* B1 P1 (R3m): rVV10 B_0 68 GPa; vs measured: B1 P1 (zinc blende, F-43m): bulk modulus = 173 GPa (elastic measurements)
* antiperovskite MgCo3C (Pm-3m): DFT-PBEsol B_0 219 GPa
* Hf1 N2 Zr1 (P-3m1): MACE-MPA-0 (machine-learned potential) B_0 243 GPa
* Ba1 Ca1 Nb2 O6 (P4/mmm): MACE-MPA-0 (machine-learned potential) B_0 170 GPa
* Ta1 W1 (Cmmm): DFT (LDA) B_0 280 GPa
* In1 N2 Y1 (P-4m2): MACE-MPA-0+D3(BJ) (machine-learned potential) B_0 103 GPa
* Bi1 K1 O2 (R-3m): PBE+D4 B_0 71 GPa
* In2 N3 Y1 (Immm): PET-OMAD-S (machine-learned potential) B_0 162 GPa